With DFT (r2SCAN), we obtain for monoclinic MgCuGaTe3 (#8) a bulk modulus B0 of 47 GPa. Measurements on LiAlO2 (P41212) at ambient pressure find a volume of 10.43 Å³/atom (345 K, diffraction). With CHGNet 0.3.0 (machine-learned potential), we obtain for hexagonal lithium aluminium oxide (#194) (pressure: 12 GPa) a V/N of 9 Å³ per atom. Calculations on trigonal HfSnS4 (#164) (fixed HfTiS4 cell) with TASK yield a computed band-gap energy of 1.6 eV. With PBEsol0, we obtain for orthorhombic C3H3IO2 (#64) (pressure: 0.5 GPa) a computed min. direct gap of 4.298 eV.